{"compound": "rhombohedral Mn2TiSnO6", "space_group": "R3, rhombohedral", "system": "Bi-on-Ti substitution (Bi_Ti), 1/4 substitution", "method": "HSE06", "calculated maximum gap around the Fermi energy [eV]": 1.868, "calculated gap between the highest occupied and lowest unoccupied levels [eV]": 0.318, "total spin magnetic moment of the cell [Bohr magnetons]": 1, "maximum atom-resolved spin moment [Bohr magnetons]": 4.210}
{"compound": "(110)-oriented tetragonal MnCuCdAl surface", "space_group": "P4mm, tetragonal", "system": "thickness t = 8.0 Å", "method": "WC", "DOS near E_F (about ±0.2 eV) [states/eV per atom]": 0.561, "degree of spin polarisation around E_F [%]": -21.53, "maximum atom-resolved spin moment [Bohr magnetons]": 3.285}
{"compound": "hexagonal NbSe2", "space_group": "P6_3/mmc, hexagonal", "system": "2D sheet, 1L", "method": "PBE", "DOS near E_F (about ±0.2 eV) [states/eV per atom]": 0.872}
{"compound": "chalcopyrite CdGeP2", "space_group": "I-42d, tetragonal", "method": "r2SCAN", "mean atomic volume [Å³ per atom]": 22.5, "lab value": "volume = 22.15 Å³/atom (diffraction)"}
{"compound": "rhombohedral AgCrSe2", "space_group": "R3m, rhombohedral", "method": "PBE", "mean atomic volume [Å³ per atom]": 21.4, "lab value": "volume = 20.74 Å³/atom (300 K, diffraction)"}
{"compound": "(0001)-oriented hexagonal TaSi2 surface", "system": "thickness t = 11.0 Å", "method": "r2SCAN", "work function φ [eV]": 4.20, "lab value": "TaSi2 (P6222): work function = 4.71 eV (298 K)"}
{"compound": "monoclinic Hf3ZrTe3S2Se3", "space_group": "Cm, monoclinic", "method": "PBE", "remark": "doubtful", "DOS near E_F (about ±0.4 eV) [states/eV per atom]": 0.153}
{"compound": "(010)-oriented monoclinic MgZnO2 surface", "space_group": "C2/m, monoclinic", "system": "thickness t = 6.0 Å", "method": "PBEsol", "electron affinity χ [eV]": 3.88}
{"compound": "(010)-oriented orthorhombic AuCuIn8 surface", "space_group": "C222, orthorhombic", "system": "thickness t = 6.0 Å", "method": "LDA", "work function φ [eV]": 4.12}
{"compound": "WMoN", "space_group": "I-4m2", "system": "(100) surface, 4.2 Å film", "method": "rSCAN", "remark": "doubtful: it includes the strain energy of another functional's geometry", "surface energy σ [J m-2]": 2.01}
{"compound": "(001)-oriented MnP-type CrP surface", "system": "thickness t = 11.9 Å", "method": "PBE", "remark": "doubtful", "mean NN distance [Å]": 2.298, "distance between the top and bottom atomic planes of the slab [Å]": 11.02, "shortest interatomic contact [Å]": 2.278}
{"compound": "C11b MoSi2", "method": "PBE", "DOS near E_F (about ±0.2 eV) [states/eV per atom]": 0.085}
{"compound": "(110)-oriented CsCl-type CoFe surface", "system": "thickness t = 9.9 Å", "method": "PBEsol", "DOS near E_F (about ±0.2 eV) [states/eV per atom]": 0.660, "degree of spin polarisation around E_F [%]": -51.22, "maximum atom-resolved spin moment [Bohr magnetons]": 2.843}
{"compound": "cubic EuPb3Te4", "space_group": "Pm-3m, cubic", "method": "revPBE", "maximum atom-resolved spin moment [Bohr magnetons]": 7.016}
{"compound": "ZnCd3Se2Te2", "space_group": "P3m1", "system": "Al substituting for Cd (next to 4 Te), 1 in 12", "method": "PBE", "calculated gap between the highest occupied and lowest unoccupied levels [eV]": 0.000}
{"compound": "LaCuGe", "space_group": "P63/mmc", "system": "(11-20) surface, 6.4 Å film", "method": "PET-OMat-S (machine-learned potential)", "surface energy σ [J m-2]": 1.22}
{"compound": "CaCu5-type LaNi5", "space_group": "P6/mmm, hexagonal", "method": "r2SCAN", "net spin moment [μ_B/atom]": 0.30}
{"compound": "InAlN2", "space_group": "P3m1", "system": "(11-20) surface, 9.9 Å film", "method": "PBEsol", "electron affinity χ [eV]": 4.33}
{"compound": "orthorhombic InAlAsSb", "space_group": "Pmm2, orthorhombic", "method": "PBE", "unit-cell parameter a [Å]": 4.354, "b lattice parameter [Å]": 4.401, "lattice parameter c [Å]": 6.191}
{"compound": "LiNiO2", "space_group": "I41/amd", "system": "(001) surface, 8.3 Å film", "method": "PET-MAD-S 1.6 (machine-learned potential)", "surface energy σ [J m-2]": 1.61}
{"compound": "monoclinic Ge2SSe", "space_group": "P2_1/m, monoclinic", "method": "PW91", "calculated band gap [eV]": 0.93, "lab value": "Ge2SSe (alloy, Pnma): band gap = 1.28 eV (optical absorption)"}
{"compound": "orthorhombic PdGe", "method": "LDA (VWN)", "calculated band gap [eV]": 0.00}
{"compound": "tetragonal Zn5S2Se2Te", "space_group": "I-4m2, tetragonal", "system": "Al-on-Zn substitution (Al_Zn) (next to 4 S), 10% Al doping", "method": "r2SCAN", "unit-cell parameter a [Å]": 4.061, "lattice parameter c [Å]": 27.54, "⟨d⟩ from the doped site to its 4 NNs [Å]": 2.301, "relative change in mean atomic volume [%]": 1.055}
{"compound": "rhombohedral Hf2N2ClBr", "space_group": "R3m, rhombohedral", "method": "LDA", "single-crystal elastic constant C13 [GPa]": 19.80, "single-crystal elastic constant C33 [GPa]": 52.15, "single-crystal elastic constant C44 [GPa]": 11.27, "Poisson's ratio (Hill)": 0.306}
{"compound": "SnSiC2", "space_group": "P63mc", "system": "(11-20) surface, 8.4 Å film", "method": "RPBE", "remark": "doubtful: it includes the strain energy of another functional's geometry", "surface energy σ [J m-2]": 1.63}
{"compound": "(101)-oriented tetragonal Bi2O2Se surface", "space_group": "I4/mmm, tetragonal", "system": "thickness t = 11.1 Å", "method": "PBEsol", "calculated E_g^dir [eV]": 1.415}
{"compound": "Hf4ZrN5", "space_group": "I4/m", "system": "Cl substituting for N (next to 5 Hf and 1 Zr), 20% Cl", "method": "r2SCAN", "unit-cell parameter a [Å]": 7.438, "lattice parameter c [Å]": 4.634, "⟨d⟩ from the doped site to its 6 NNs [Å]": 2.522, "relative change in mean atomic volume [%]": 10.49}
{"compound": "(11-20)-oriented alpha-GeTe surface", "system": "thickness t = 8.4 Å", "method": "LAK", "ionisation energy [eV]": 4.74}
{"compound": "rucklidgeite (PbBi2Te4)", "space_group": "R-3m, rhombohedral", "system": "2D sheet, 2-layer", "method": "HSE06", "electron affinity χ [eV]": 4.33}
{"compound": "rhombohedral Al2NP", "space_group": "R3m, rhombohedral", "system": "Ge-on-P substitution (Ge_P), 14.3% Ge doping", "method": "PBE", "unit-cell parameter a [Å]": 3.440, "lattice parameter c [Å]": 17.83, "⟨d⟩ from the doped site to its 4 NNs [Å]": 2.372, "relative change in mean atomic volume [%]": -0.371}
{"compound": "tetragonal Si2GeC", "space_group": "P-4m2, tetragonal", "method": "PET-OMat-S (machine-learned potential)", "shear modulus (VRH average) [GPa]": 52.37, "Young's modulus E in the Hill approximation [GPa]": 136.1, "Poisson's ratio (Hill)": 0.300, "aggregate compressional wave velocity V_P [km s⁻¹]": 6.931, "aggregate shear-wave velocity V_S [km s⁻¹]": 3.708, "Debye temperature Θ_D from the average sound velocity [K]": 496.1}
{"compound": "rhombohedral CuZnSTe", "space_group": "R3m, rhombohedral", "method": "r2SCAN", "unit-cell parameter a [Å]": 3.860, "lattice parameter c [Å]": 20.54}